Simulation summary

Crystal; Space group; Case; Method; Remark; Result; expt.
C7H7BrO4; P-1, triclinic; -; r2SCAN+D4; doubtful; hole effective mass (harmonic mean over directions) 4.470 m₀; -
Sc2Si4O11; P-1, triclinic; -; rev-vdW-DF2; -; cell volume per atom 14.6 Å³ per atom; -
stannite Cu2HgGeS4; I-42m; -1% biaxial strain in the (110) plane; HSE06; -; "a-axis lattice constant 5.512 angstrom; unit-cell parameter c 10.49 angstrom; mass density 5.506 g/cm3; nearest-neighbor distance averaged over all atoms 2.294 angstrom; smallest first-neighbour distance of mercury 2.548 angstrom; distance from Hg to its farthest first-shell neighbor 2.558 angstrom"; "unstrained Cu2HgGeS4 (I-42m): a = 5.48, c = 10.532 Å (powder X-ray diffraction); unstrained Cu2HgGeS4 (stannite, I-42m): density 5.53 g/cm³ (300 K, X-ray)"
elemental nitrogen; Immm, orthorhombic; at a pressure of 6 GPa; LDA; doubtful; hole effective mass (harmonic mean over directions) 2.827 m₀; -
zinc-blende cuprous bromide; -; -; GW (G0W0@PBE); -; calculated band gap 1.02 eV; band gap 3.05 eV (zinc blende, 298 K)
InGa2Te4; Pm; -; r2SCAN+D3(BJ); -; calculated band gap 0.00 eV; -
Sn5Se6; C2/m, monoclinic; -; MACE-MPA-0 (machine-learned potential); -; cell volume per atom 28.1 Å³ per atom; -
Cd5Cu; Cmmm, orthorhombic; -; PBEsol; -; calculated band gap 0.00 eV; -
Cu3AgO4; P2, monoclinic; -; r2SCAN; -; calculated band gap 0.00 eV; -
Sn2GeTeSe3; P1; P1 order with 46% unlike pairs; HSE06; -; calculated band gap 0.00 eV; -
MgCd6Te7; R3m; on the lattice of MgZn6Te7; LMBJ; -; calculated minimum direct band gap 2.320 eV; -
AgLi2IrH6; P-3m1; +0.5% biaxial strain in the (0001) plane; HSE06; doubtful: the cell may not be fully relaxed; "smallest first-neighbour distance of lithium 2.027 angstrom; distance from Li to its farthest first-shell neighbor 2.027 angstrom"; -